Calculated properties

We ran r2SCAN+rVV10 on the (011) facet of caesium tetrachloromercurate [Pnma] and found that its surface formation energy is 0.22 J/m^2.
We ran r²SCAN on Ni2NbIn [Fm-3m] and found that its ρ_calc is 9.33 g/cm³, its E_compound − E_competing phases is 51 meV/atom, its cohesive energy Ec is 4.74 eV per atom and its electronic DOS g(EF) is 0.54 per eV per atom.
When Mn4FeB5 [Pnma] is calculated with r²SCAN, the ΔHf is -0.43 eV per atom.
We ran r²SCAN on CoPt3 [R-3m] and found that its shear modulus is 89 GPa and its tensile modulus is 238 GPa.
We ran r2SCAN+D4 on Li6AlTa24Se49 [Cm] and found that its ρ_calc is 6.67 g/cm³, its E_compound − E_competing phases is 46 meV/atom and its electronic DOS g(EF) is 0.35 per eV per atom.
We ran r²SCAN on CaTi4Ge3O12 [R-3] and found that its atomic volume is 13.1 Å³ per atom.
We ran HSE on Mg8HfSi7F48 [R-3] and found that its calculated band-gap energy is 10.16 eV.
As measured, AuSn4 (Aea2) has a volume of 24.84 Å³/atom (diffraction). When η-AuSn4 [Ccce] is calculated with r2SCAN+rVV10, the atomic volume is 25.0 Å³ per atom.
When La15MoO16Se4S8 [Pmm2] is calculated with r2SCANh (remark: the magnetic order is undecided), the largest atom-resolved magnetic moment is 1.55 μ_B and the saturation magnetisation μ_0M_s is 0.04 T.
We ran r²SCAN on Zn5Ga16Sn3SbAs23 [P1] and found that its shear modulus is 36 GPa and its tensile modulus is 93 GPa.
When ordered CsRbBa0.5Sr0.5ThO4 [P2] is calculated with G0W0@r2SCAN, the bandgap calculated with G0W0 is 5.28 eV.
We ran r²SCAN on Zr3Bi2N2 [R-3m] and found that its net magnetization is 0.00 μ_B/atom.
We ran r²SCAN on Rb2PbW3O12 [R32] and found that its ΔHf is -2.14 eV per atom.
We ran r²SCAN on Cu3Fe3Ga2Te8 [P-4] and found that its ρ_calc is 5.79 g/cm³, its E_compound − E_competing phases is 71 meV/atom, its cohesive energy Ec is 3.27 eV per atom and its electronic DOS g(EF) is 0.46 per eV per atom.
We ran GGA-PBEsol on NaCo3O6 [C2/m] (remark: the magnetic order is undecided) and found that its net magnetization is 0.00 μ_B/atom.
We ran r2SCAN+rVV10 on KZnAs [P4/nmm] and found that its ρ_calc is 4.20 g/cm³, its E_compound − E_competing phases is 29 meV/atom and its cohesive energy Ec is 2.45 eV per atom.
We ran r2SCAN+rVV10 on Cs5RbPtTe2 [Amm2] and found that its B0 is 15 GPa.
We ran r²SCAN on ordered ZnSn0.5Ge0.5N2 [Pmn21] and found that its atomic volume is 12.3 Å³ per atom.
When GeAs2O7 [P-1] is calculated with r2SCAN+rVV10, the shear modulus is 36 GPa and the tensile modulus is 93 GPa.
We ran r2SCANh on Ca3Mg45N32 [R3] and found that its calculated band-gap energy is 2.62 eV.
We ran r²SCAN on the (001) facet of Ni4Pd2In2N [I4/mmm] (no spin) and found that its surface formation energy is 1.34 J/m^2.
When the (11-20) facet of Ba9Pd6O2 [R3] is calculated with r²SCAN, the surface formation energy is 0.53 J/m^2.
When HfRuIrIn [F-43m] is calculated with r²SCAN, the ρ_calc is 14.63 g/cm³, the E_compound − E_competing phases is -45 meV/atom, the cohesive energy Ec is 6.25 eV per atom and the electronic DOS g(EF) is 0.08 per eV per atom.
When the (110) facet of Cs3Zn3BiP2 [Cmcm] is calculated with r²SCAN, the VBM depth below vacuum is 3.23 eV.
When Cs6Pb5InBr18 [P-1] is calculated with r2SCAN+rVV10, the B0 is 19 GPa.
When thortveitite-type scandium digermanate is calculated with r²SCAN, the ρ_calc is 4.20 g/cm³, the E_compound − E_competing phases is 11 meV/atom and the cohesive energy Ec is 6.01 eV per atom.
We ran HSE on Mg2NiO3 [P4/mmm] and found that its ΔHf is -2.37 eV per atom.
We ran r²SCAN on W4Co4B3C [Pm] and found that its net magnetization is 0.00 μ_B/atom.
We ran r²SCAN on the (001) facet of ordered PbMg0.5Zn3.5SnO4 [P1] (remark: on the MgO side of (001), O next to Mg, H to Mg and O) and found that its dissociation barrier of adsorbed H2O (r2SCAN) is 0.24 eV and its r2SCAN TS energy for H2O dissociation relative to the gas-phase molecule and clean surface is -0.79 eV.
When Ra7Ba25O32 [R-3m] is calculated with r²SCAN, the B0 is 74 GPa.
We ran r2SCAN+rVV10 on ZrSnO3 [R-3] and found that its calculated band-gap energy is 2.36 eV.
We ran r²SCAN on AcBi12Sc11O36 [P1] and found that its atomic volume is 14.0 Å³ per atom.